As measured, Tl4PbTe3 (I4/mcm) has a = 8.841 Å (tetragonal). Within hybrid DFT (HSE06), Tl4PbTe3 (thallium lead telluride) in I4/mcm, #140 is found to have a lattice parameter along the a axis of 8.928 Å and a unit-cell edge length c of 13.348 Å.
In experiments on CdSe (F-43m), a = 6.05 Å (β (cubic)). zinc-blende CdSe was studied in r2SCAN+rVV10, where its lattice parameter along the a axis equals 6.101 Å.
Measurements on IrS2 (Pnma) find a = 19.791, b = 3.567, c = 5.624 Å (diffraction, on the paper's own axes). Within BLYP, IrS2 (iridium sulfide) in Pnma, #62 is found to have a lattice parameter along the a axis of 20.564 Å, a cell parameter along the b axis of 3.666 Å and a unit-cell edge length c of 5.810 Å.
In experiments on CuTe (Pmmn), a = 3.154, b = 4.093, c = 6.962 Å (vulcanite, orthorhombic Pmmn, on the paper's own axes). Within HSEsol, orthorhombic CuTe is found to have a lattice parameter along the a axis of 3.057 Å, a cell parameter along the b axis of 4.076 Å and a unit-cell edge length c of 7.124 Å.